| crystal | symmetry | case | observed | functional | remark | calculated Eg^dir [eV] |
|---|---|---|---|---|---|---|
| rhombohedral Sc2BiAlO6 | R3 | - | - | GGA-PBEsol | - | 2.748 |
| rhombohedral BeHgS2 | R3m | - | - | PBE0@PBE | - | 2.473 |
| LaScO3 | R-3c | - | LaScO3 (Pnma): band gap = 6.0 eV (onset of optical conductivity) | GW (G₀W₀@PBE) | - | 6.155 |
| orthorhombic Sc5InN6 | Cmmm | +2% biaxial strain in the (100) plane | - | GGA-PBE | - | 0.520 |
| cubic ZrO2 | Fm-3m | - | ZrO2 (monoclinic, P21/c): smallest direct gap = 5.3 eV (electron energy loss spectroscopy) | HSE | - | 5.456 |
| orthorhombic AlBAs2 | I2_12_12_1 | - | - | HSE06@PBE | - | 1.536 |
| cubic CdZnIn4O8 | F-43m | +1.5% uniaxial strain along [001], other dimensions held | - | GGA-PBE | - | 0.966 |
| Ba2CaTi3O9 | Amm2 | - | - | LAK | - | 3.201 |
| rhombohedral Pb2SeTe | R-3m | - | PbSe0.5Te0.5 (alloy, Fm-3m): band gap = 0.3 eV (300 K, optical gap) | PBE0 | - | 1.630 |
| hexagonal SnMoS4 | P-6m2 | - | - | r2SCAN+D3(BJ) | - | 1.210 |
| monoclinic Pb10S9Se | C2/m | - | - | HSE | - | 0.899 |
| cubic BaSrTi2O6 (BST 50/50) | Fm-3m | -4.5% uniaxial strain along [111], other dimensions held | BaSrTi2O6 (alloy, Pm-3m): smallest direct gap = 3.96 eV (film, optical transmittance) | GGA-PBE | - | 1.696 |
| cubic tripotassium antimonide | - | at 1 GPa | K3Sb (cubic, Fm-3m): band gap = 1.4 eV (p-type) | HSE06@PBE | - | 2.088 |
| WMoO6 | Pm | -1.5% biaxial strain in the (001) plane | - | PBE0@PBE | - | 4.395 |
| monoclinic hafnium dioxide | - | +0.5% biaxial strain in the (010) plane | unstrained HfO2 (monoclinic, P21/c): smallest direct gap = 5.61 eV (powder, 300 K, diffuse reflectance) | HSE06@PBE | - | 5.938 |
| Sn2Ge3Se5 | C2/m | - | - | HSE | doubtful: the gap is so narrow that the bands may be crossed or inverted | 0.044 |
| CuPt-type InAlP2 | - | -3.6% biaxial strain in the (0001) plane | In0.5Al0.5P (zincblende random alloy, F-43m): smallest direct gap = 2.6 eV (film, low-temperature optical absorption) | HSE06@PBE | - | 2.257 |
| tetragonal Li2PdH4 | I4/mmm | -1.5% biaxial strain in the (001) plane | - | HSE06@PBE | - | 3.329 |
| trigonal GaAl2PAs2 | P3m1 | +1% biaxial strain in the (0001) plane | - | WC | - | 1.238 |
| monoclinic Hf2SnPtS8 | P2/m | -2.4% uniaxial strain along [100] | - | r2SCAN+rVV10 | - | 1.030 |
| β-carborundum | - | - | smallest direct gap = 6.0 eV (cubic, 300 K) | optB88-vdW | - | 4.730 |
| Hf2ZrSiO8 | P2 | - | - | GGA-PBE | - | 3.708 |
| orthorhombic Ba2ZnSb2 | Ibam | +0.5% biaxial strain in the (001) plane | - | GGA-PBE | - | 0.662 |
| rhombohedral SrTiO3 (strontium titanium oxide) | R3m | - | SrTiO3 (cubic perovskite): smallest direct gap = 3.75 eV (298 K, Gamma-Gamma) | AM05 | - | 2.381 |